Simulation summary

SiSbTe₂S [P1]
functional: r2SCAN+D3(BJ)
E_f: -0.24 eV per atom

platinum disulfide [R3̄m], 2D slab, 2L
functional: LDA
reciprocal of the direction-averaged inverse hole effective mass: 0.727 m0

Pt₁₂FeV₃ [P4/mmm]
functional: vdW-DF-cx
remark: doubtful: it includes the strain energy of another functional's geometry
E_f: -0.38 eV per atom

Rb2TiCl4Br2 [I4/mmm], (100) surface, 14.3 Å film
functional: r²SCAN
computed electronic band gap: 2.11 eV

Sn₃S₅Se [P31m]
functional: SevenNet-l3i5+D3(BJ) (machine-learned potential)
E_f: -0.51 eV per atom

tetragonal CuSrO₂, Si_Cu center, 25% Si substitution
functional: r2SCAN+SOC
electronic DOS in a window of about ±0.4 eV centered on the Fermi energy: 0.377 states/eV per atom

Sn₂Pb₆S₇Se [Pmmm]
functional: r²SCAN
computed HOMO-LUMO gap: 0.062 eV

Sn₄CdSe₅ [I4/m], (100) surface plane, thickness t = 18.6 Å
functional: sX-LDA
valence band maximum below the vacuum level: 4.61 eV

Hf3Ti2In3 [P63/mcm], Mg substituting for In, 16.7% Mg
functional: HSE06
electronic DOS in a window of about ±0.4 eV centered on the Fermi energy: 0.846 states/eV per atom

CrSrF₆ [R3̄m], (112̄0) surface plane, thickness t = 10.7 Å
functional: vdW-DF2
total magnetic moment per atom: 0.25 μB per atom

CrMo [Cmmm], (010) surface plane, thickness t = 12.8 Å
functional: optB86b-vdW
electronic DOS in a window of about ±0.2 eV centered on the Fermi energy: 0.842 states/eV per atom

Nb2CoSi2 [C2/m], Pt substituting for Co, 1 in 6
functional: HSE06
electronic DOS in a window of about ±0.4 eV centered on the Fermi energy: 0.344 states/eV per atom

Mg3Sc4Cu [P4/mmm], Cd substituting for Mg (13-fold site), 1 in 12
functional: LDA
electronic DOS in a window of about ±0.4 eV centered on the Fermi energy: 1.118 states/eV per atom

rhombohedral AlBiO₃ [R3c], Te_Al center, 1 of 8 replaced
functional: AM05
total spin moment per cell: 0.997 μ_B
highest spin magnetic moment among all atomic sites: 0.296 μ_B

HgCdSn₂Se₄ [Pm]
functional: LDA
remark: doubtful: it includes the strain energy of another functional's geometry
energy of mixing ΔE_mix (reference states: SnHgSe₂ and SnCdSe₂, both in space group R3m): -0.284 meV/atom

CoCu2 [P-6m2], (11-20) surface, 4.9 Å film
functional: HSEsol
remark: doubtful
spin polarization near the Fermi level: -5.46 %

LiAlO2 [I41/amd], Cd substituting for Al, 1 in 10
functional: r²SCAN
computed width of the largest electronic gap close to EF: 5.684 eV
computed HOMO-LUMO gap: 0.298 eV

SnSi₃ [Pmmn], (100) surface plane, slab thickness 8.1 Å, H-passivated
functional: HISS+SOC
computed electronic band gap: 2.14 eV

Ag₂Au [Immm], Pd_Au center, 1 of 9 replaced
functional: r2SCAN+SOC
remark: doubtful
electronic DOS in a window of about ±0.4 eV centered on the Fermi energy: 0.243 states/eV per atom

Ti₂WSiC₄ [P3m1]
functional: SOGGA
remark: doubtful: it includes the strain energy of another functional's geometry
E_f: 0.11 eV per atom

lanthanum cobalt oxyphosphide [P4/nmm]
functional: vdW-DF-C09
total magnetic moment per atom: 0.13 μB per atom
expt.: saturation moment per atom = 0.075 μB (1111-type tetragonal, powder, 5 K, SQUID dc magnetization)

SnAuCu [F4̄3m], neutral V_Sn center, supercell size: 24 atoms, reference: pure elements
functional: r²SCAN
E_form: 1.64 eV

ZnCaSbH [R3̄m]
functional: optB88-vdW
electron band mass: 0.66 m0

indium antimonide-IV [Cmcm], Ca_In center (site 2 of 2), 8.33% Ca substitution
functional: PBEsol
electronic DOS in a window of about ±0.4 eV centered on the Fermi energy: 0.398 states/eV per atom